Simulation summary

Calculations on zinc-blende InSb(110) surface (space group F4̄3m, cubic) (14.1 Å thick film) with PBE yield an electron affinity χ of 4.11 eV. When it is measured, the electron affinity is 4.59 eV (single crystal, (110) face, photoelectric threshold minus gap).
Calculations on a neutral Nb vacancy in TiNbB4 (space group P6/mmm) (24-atom cell, from the pure elements) with PBEsol yield an energy of formation of 3.53 eV.
With PBEsol, we obtain for Mg₂SnSiN₄ (space group Pc, monoclinic) a V/N of 12.2 Å3/atom.
Calculations on a 2D sheet of 2H-WSSe (space group P6₃mc, hexagonal) (2 monolayers) with HSE06@PBE (remark: doubtful) yield an ionization potential (IP) of 5.88 eV.
With PET-OMat-S (machine-learned potential), we obtain for tetragonal WO₃ (space group P4/ncc, tetragonal) (remark: doubtful) a V/N of 14.3 Å3/atom. In experiments on WO3 (P4/ncc), the volume is 13.74 Å³/atom (diffraction).
Calculations on CrGe2Se2S (space group Immm) with PET-OMat-S (machine-learned potential) yield a ΔEf of -0.21 eV/atom.
With PBE+D3(BJ), we obtain for Ga substituting for Sn in ZrSnS2Se2 (space group P3m1) (1 in 4) a calculated widest band gap in the vicinity of the Fermi level of 0.221 eV and a calculated energy of the lowest unoccupied state relative to the highest occupied state of 0.000 eV.
With MS2, we obtain for scheelite-type RbTcO₄(001) surface (space group I4₁/a, tetragonal) (9.8 Å thick film) (remark: doubtful: it includes the strain energy of another functional's geometry) a specific surface energy of 0.14 J/m^2.